Simulation summary

formula; symmetry; case; experimental value; theory; remark; result
Co2Al2Si; P-3m1; -; -; DFT (r2SCAN); -; bulk modulus B 175 GPa
C3H7NO2; P-1; -; -; r2SCAN+D3(BJ)-ATM; -; electron effective mass m* 2.13 mₑ
delafossite silver aluminum oxide; R-3m; -1.6% uniaxial strain parallel to [1-100]; unstrained AgAlO2 (3-layer polytype, R-3m): band gap = 3.2 eV (powder, diffuse reflectance); hybrid DFT (HSE06); -; calculated band gap E_g 2.8 eV
Cs2PbCl5Br; I4mm; -; -; hybrid DFT (HSE06); -; calculated E_g (direct) 2.419 eV
Li2YbErF8; I-4; -; -; hybrid DFT (HSE06); 4f moments left out; maximum atom-resolved spin moment 2.957 μ_B
silver(I) selenide; Cmcm; at the lattice parameters of Ag2S; unstrained Ag2Se (P212121): band gap = 0.15 eV; hybrid DFT (HSE06); doubtful: it relaxed to a cell whose proportions differ from the given one's by over 8%; "calculated E_g (direct) 1.612 eV; G_VRH 6.51 GPa; E_Hill 18.27 GPa; Voigt-Reuss-Hill Poisson ratio ν_VRH 0.403; speed of sound (longitudinal, polycrystalline) 2.346 km/s; S-wave velocity of the polycrystalline material 0.946 km/s"
As2SO2; P1; P1 order with 56% unlike pairs; -; rev-vdW-DF2; -; formation energy per atom -0.9 eV per atom
tetragonal barium peroxide; -; -; -; hybrid DFT (HSE06); -; calculated band gap E_g 3.8 eV
Li5HF4; R-3m; +4.5% biaxial strain parallel to (0001), zero out-of-plane strain; -; DD-RSH-CAM; doubtful: the k-mesh, or the interpolation on it, may be too coarse; calculated E_g (direct) 9.485 eV
Ag2B2SSe3; P1; P1 order with 42% unlike pairs; -; PET-OMat-S (machine-learned potential); -; energy per atom referenced to the C2-ordered phase with 50% unlike pairs 2.299 meV/atom
HfSb; P4/nmm; -; -; DFT (PBEsol); -; volume per atom 22 Å3/atom
C4H3IN2; P21/c; on the lattice of C4H3BrN2; -; r2SCAN+D3(BJ); -; calculated band gap E_g 2.8 eV
Ga4Al3NAs6; R3m; -; -; DFT (r2SCAN); -; formation energy per atom -0.4 eV per atom
CrIr5As; P4/mmm; on the lattice of CrPt5As; -; DFT (PBEsol); -; "nearest-neighbor distance averaged over all atoms 2.625 Å; average distance from the Ir site to its first coordination shell 2.694 Å"
nitrogen; C2/m; pressure: 2 GPa; N2 (solid, Pa-3) at ambient pressure: density = 1.026 g/cm³ (solid, low temperature); HSE06+D3; -; "unit cell dimension b 4.541 Å; lattice parameter c 3.377 Å; crystal density 1.389 g cm⁻³; nearest-neighbor distance averaged over all atoms 1.101 Å; shortest N–X distance (X in the first shell) 1.101 Å; distance from nitrogen to the furthest atom in its first coordination sphere 1.101 Å"
In3VO7; R3m; -; -; PET-MAD-S 1.6 (machine-learned potential); -; "second-order elastic constant C44 44.00 GPa; Voigt-Reuss-Hill Poisson ratio ν_VRH 0.384; speed of sound (longitudinal, polycrystalline) 5.152 km/s; S-wave velocity of the polycrystalline material 2.238 km/s; Debye temperature derived from elastic moduli 306.8 K"